Q: What does r²SCAN+rVV10 give for CsGaTe2 (I4/mcm)?
A: The net magnetization is 0.00 Bohr magnetons per atom.

Q: What does r2SCAN give for BAsO3 (Cc)?
A: The D_calc is 3.44 g/cm³, the energy relative to the most stable decomposition products is 52 meV atom⁻¹ and the E_coh is 5.37 eV/atom.

Task: estimate the r2SCAN result for AgInSn (Fmmm).
Answer: solar absorption efficiency of a flat surface 19 %, negative of the ratio of the real to the imaginary part of the permittivity at 633 nm 1.23, 633 nm reflectivity 80 %, daylight transmittance at a film thickness of 10 nm 16 %, reflectance difference between polarizations at 633 nm 6 points and average interband ε2 from 800 to 2500 nm 64.9

As measured, Ag2S (P21/c) has a density of 7.32 g/cm³ (293 K). As measured, Ag2S (monoclinic phase I (distorted anti-PbCl2 type), P21/c) has a band gap of 0.9 eV (synchrotron IR transmission).
Q: What does HSE06 give for Ag2S (Cmcm)?
A: The theoretical minimum direct energy gap is 1.89 eV and the D_calc is 6.13 g/cm³.

Q: What does r²SCAN+D4 give for HgP2 (P-3m1)?
A: The cell volume per atom is 23.1 Å³ per atom.

Q: What does r²SCAN+rVV10, averaged at 300 K give for AgBiS2 (Fd-3m)?
A: The direction-averaged hole mass is 0.44 m_0.

Q: What does HSE06 give for ZnWN2 (P63mc)?
A: The cell volume per atom is 10.5 Å³ per atom.

Task: estimate the r2SCAN result for NaBa2IO6 (Fm-3m).
Answer: D_calc 5.95 g/cm³, energy relative to the most stable decomposition products -80 meV atom⁻¹ and E_coh 4.35 eV/atom

Q: What does PBEsol give for Sr3Al4Si2 (P-3m1)?
A: The ωln is 14.7 meV, the London penetration depth λL in the clean limit is 68 nm, the ξ0 (clean limit) is 236 nm, the spread of SC gap Δ(k) over the FS is 80 % and the twice the first moment of the Eliashberg function α²F(ω) is 209 meV².

Q: What does r²SCAN+rVV10 give for SiB3N3H4 (C2)?
A: The net magnetization is 0.00 Bohr magnetons per atom.

Task: estimate the r2SCAN result for NaPdSn (Pnma).
Answer: energy relative to the most stable decomposition products -20 meV atom⁻¹, E_coh 3.25 eV/atom and density of states at the Fermi level 0.31 per eV per atom

Task: estimate the PBEsol result for L12 YPt3.
Answer: resistivity ρ at 300 K 14.1 μΩ cm

Task: estimate the PBE against the same mixture result for CdCN2 (R-3m) (compare: mixture).
Answer: formation energy from competing phases (GGA-PBE) 119 meV atom⁻¹

Q: What does PBEsol with the coupling to phonons give for ThIr3P (I4mm)?
A: The γ is 11.50 mJ/(mol K²).

Q: What does HSE06 give for SrMn2Bi2 (P-3m1)?
A: The theoretical band gap is 0.92 eV.

Q: What does r2SCAN give for CsBa2Ta3O10 (P4/mmm)?
A: The cell volume per atom is 15.6 Å³ per atom.

Q: What does PBEsol with the coupling to phonons give for NaBi (P4/mmm)?
A: The γ is 3.17 mJ/(mol K²).

Q: What does r2SCAN give for BaCuAu (P6_3/mmc)?
A: The cell volume per atom is 26.5 Å³ per atom.

Task: estimate the r2SCAN result for BaSrBe4N4 (I422).
Answer: cell volume per atom 12.7 Å³ per atom

Task: estimate the r²SCAN with independent particles and r²SCAN's gap, where absorption reaches 1 per μm result for KGeSiH (P3m1) (remark: by direct transitions alone, 0.05 eV above the indirect gap).
Answer: threshold energy hν for an absorption coefficient of 1 per micron 1.94 eV

Task: estimate the PBEsol result for Ta4GaC3 (R-3m).
Answer: ωln 17.2 meV, London penetration depth λL in the clean limit 67 nm, ξ0 (clean limit) 85 nm, spread of SC gap Δ(k) over the FS 36 % and twice the first moment of the Eliashberg function α²F(ω) 852 meV²

Q: What does r2SCAN give for YCuSi (P6_3/mmc)?
A: The r2SCAN square-wire resistivity ρ (w = 8 nm, T = 300 K) is 66.6 μΩ cm.

Q: What does r²SCAN, static, by perturbation theory give for ordered MgSe0.75S0.25 (R3m)?
A: The maximum co-polarised NLO coefficient d in the static limit is 3.24 pm/V and the powder average of the second-order non-linear coefficient d at zero frequency is 2.35 pm/V.

Task: estimate the r²SCAN+rVV10 result for CsNaSn2O3 (R32).
Answer: cell volume per atom 22.4 Å³ per atom